At the revPBE+D3 level, AlCl₃ (C2/m) shows an enthalpy of formation of -1.65 eV/atom. Measurements on it find a formation enthalpy of -697 kJ/mol (298 K).
According to HSE06+D3, BaFeSi4O10 (P4/ncc) (remark: D3 may have made this false) has an enthalpy of formation of -2.87 eV/atom.
According to RPBE, TaCl₃ (C2/m) has an enthalpy of formation of -1.12 eV/atom. When TaCl3 (phase not stated) is measured, the formation enthalpy is -540 kJ/mol, or -1.4 eV/atom (nonstoichiometric phase).
According to r2SCAN+D3, beta-AgI has an enthalpy of formation of -0.25 eV/atom. In experiments on AgI (P63mc), the formation enthalpy is -62 kJ/mol (hexagonal, 298 K).
At the hybrid DFT (HSE06) level, antifluorite Li₂Se (Fm3̄m) shows an enthalpy of formation of -1.39 eV/atom. Experimentally, it has a formation enthalpy of -96 kcal/mol (298 K).
At the hybrid DFT (HSE06) level, CeCo3B2 (P6/mmm) shows an enthalpy of formation of -0.25 eV/atom.
According to PBE0, InF₃ (R3̄c) has an enthalpy of formation of -2.67 eV/atom. Measurements on it find a formation enthalpy of -1189.9 kJ/mol (298 K).
According to SCAN, tetradymite-type Sb₂Te₂Se has an enthalpy of formation of -0.16 eV/atom.
At the HSE06, corrected for spin-orbit coupling level, scheelite SrWO4 (I41/a) shows an enthalpy of formation of -2.68 eV/atom. Experimentally, it has a formation enthalpy of -1639 kJ/mol (298 K, Barin's thermochemical tables).
According to B3LYP, phenakite-type Li₂BeF₄ has an enthalpy of formation of -3.44 eV/atom. As measured, Li2BeF4 (R-3) has a formation enthalpy of -2255.2 kJ/mol.
According to r2SCAN+D3, antiferroelectric orthorhombic PbHfO₃ has an enthalpy of formation of -2.79 eV/atom.
At the optB88-vdW level, K2Te (Fm-3m) shows an enthalpy of formation of -1.11 eV/atom.
According to DFT (r2SCAN), 1T-SnSe2 (P-3m1) has an enthalpy of formation of -0.42 eV/atom. Experimentally, it has a formation enthalpy of -120 kJ/mol (298 K, thermochemical tables).
At the DFT (r2SCAN) level, Cs₂MgSn₃Se₈ (P2₁2₁2₁) shows an enthalpy of formation of -0.89 eV/atom.
According to r2SCAN+rVV10, corrected for spin-orbit coupling, half-Heusler TiNiSn (F-43m) has an enthalpy of formation of -0.60 eV/atom.
According to r2SCAN+D4, YAuGe (P63mc) has an enthalpy of formation of -0.92 eV/atom.
According to BEEF-vdW, BaMnO3 (P63mc) has an enthalpy of formation of -2.37 eV/atom.
According to DFT (LDA), HoCoO₃ (Pnma) has an enthalpy of formation of -2.71 eV/atom.
According to MS2, Cu₃SbSe₄ (I4̄2m) has an enthalpy of formation of -0.11 eV/atom. Experimentally, it has a formation enthalpy of -178 kJ/mol (at 298 K, by electromotive force measurements).
According to optB88-vdW, USi₂ (I4₁/amd) has an enthalpy of formation of -0.26 eV/atom. As measured, it has a formation enthalpy of -129.7 kJ/mol (tetragonal, 298 K).
At the r2SCAN+D3 level, buetschliite (K₂Ca(CO₃)₂) shows an enthalpy of formation of -2.21 eV/atom.
According to revPBE+D3, BaHo₂ZnO₅ (Pnma) has an enthalpy of formation of -2.91 eV/atom.
According to vdW-DF3-opt2, BaCrO4 (Pnma) has an enthalpy of formation of -2.62 eV/atom. Experimentally, it has a formation enthalpy of -1446 kJ/mol.
According to RPBE, Rb₄Ge(P₂S₆)₂ (C2/c) has an enthalpy of formation of -0.67 eV/atom.
According to OFR2, Th₇Rh₃ (P6₃mc) has an enthalpy of formation of -0.56 eV/atom. As measured, it has a formation enthalpy of -757.3 kJ/mol (hexagonal, 298 K).
At the SCAN level, alpha-NaFeO2-type KBiSe₂ shows an enthalpy of formation of -0.83 eV/atom.
According to optB88-vdW, elpasolite Cs₂NaBiCl₆ has an enthalpy of formation of -1.88 eV/atom.
At the vdW-DF-cx level, rhodochrosite (MnCO3) (R-3c) shows an enthalpy of formation of -1.49 eV/atom. In the lab, it shows a formation enthalpy of -881.6 kJ/mol (hexagonal, 298 K).
According to hybrid DFT (HSE06), URu2Si2 (I4/mmm) has an enthalpy of formation of -1.07 eV/atom.
At the HSE06+D3 level, U₃Si (I4/mcm) shows an enthalpy of formation of -0.30 eV/atom. Measurements on it find a formation enthalpy of -22 kcal/mol (298 K).
According to vdW-DF2, LuSi (Cmcm) has an enthalpy of formation of -0.53 eV/atom.
At the DFT (LDA) level, SiS2-type BeCl₂ shows an enthalpy of formation of -1.60 eV/atom. In experiments on BeCl2 (Ibam), the formation enthalpy is -490 kJ/mol, or -1.693 eV/atom (powder, 298 K, reaction calorimetry).